Within GW (G0W0@LDA), LiNbO3 (P4mm) is found to have a theoretical lowest direct band-gap energy E_dir of 4.449 eV. In the lab, LiNbO3 (R3c) shows a smallest direct gap of 4.12 eV (optical absorption). tetragonal BaCoCuO5Y (P4mm, No. 99) (uniaxially strained by +1% along [100]) was studied in PBEsol, where its unit cell dimension c equals 7.406 Å, its mass per unit volume equals 6.586 g/cm3, its mean distance to the closest neighbouring atom equals 2.039 Å, its shortest Cu–X distance (X in the first shell) equals 1.914 Å, its maximum distance from Cu to its first-shell neighbors equals 1.940 Å and its mean strain normal to the load axis equals -0.330 %. NiCoPt2 (Cmmm) (+2% biaxial strain in the (010) plane) was studied in EAM (force field), where its energy relative to the unstrained structure equals 4.187 meV per atom and its mean biaxial stress (tension positive) equals 2.556 GPa. BrCl2CsPb perovskite (P4/mmm, No. 123) (ε_biax = +2.4% in the (100) plane) was studied in PBEsol+D3(BJ), where its volume equals 37.5 A^3/atom.